CdZn₄SeTe₄ (Imm2) by r2SCANh => calculated energy gap 2.08 eV
MgVCo₄Ga₂ (P4/mmm) by MACE-MPA-0 (machine-learned potential) => mean atomic volume 12.2 A^3/atom
K4HgP2 (R-3m), +0.5% biaxial strain in the (11-20) plane by LDA => mean atomic volume 33.3 A^3/atom [measured: unstrained K4HgP2 (R-3m): volume 35.78 Å³/atom (diffraction)]
MnGe₄Te₅ (I4) by N12 (remark: not the ground state) => mean atomic volume 25.3 A^3/atom
NbCo₃Ni₂ (P4/mmm) by GAM => calculated energy gap 0.00 eV
CaY₂ZrO₆ (R3) by HSE06 => lattice parameter along the a axis 5.696 Å, c-axis length 14.97 Å, D_calc 4.796 g/cc, mean nearest-neighbour distance 2.154 Å
MnB₂GeO₆ (R3̄), magnetic ordering: ferromagnetic by PBEsol => Hill-averaged shear modulus GH 78.28 GPa, Hill-averaged Young's modulus 202.5 GPa, elastic constant C11 363.7 GPa, elastic constant C12 125.9 GPa, elastic constant C13 92.18 GPa, elastic constant C33 198.9 GPa
1T-ZrTe2 (P-3m1), +1.6% uniaxial strain along [1-100] by r2SCAN+D3(BJ) => lattice parameter along the a axis 4.028 Å, c-axis length 6.678 Å, D_calc 6.189 g/cc, mean nearest-neighbour distance 2.903 Å, distance from zirconium to the closest atom in its first coordination shell 2.903 Å, longest center-to-vertex distance in the Zr coordination polyhedron 2.915 Å [measured: unstrained ZrTe2 (P-3m1): a = 3.945, c = 6.624 Å, density 6.38 g/cm³]
ErZrCo₂ (P4/mmm) by optB88-vdW+U+SOC => calculated energy gap 0.00 eV
BaYMn₄P₄ (P4/mmm) by LDA (remark: doubtful; without LO-TO splitting) => highest phonon wavenumber at q = 0 (without LO–TO splitting) 440 cm^-1
Zr4Ti2BSb2 (Amm2), +2% biaxial strain in the (100) plane by SevenNet-l3i5 (machine-learned potential) => mean atomic volume 19.7 A^3/atom
BaPd2Ga (R-3m) by HSE06 => calculated energy gap 0.00 eV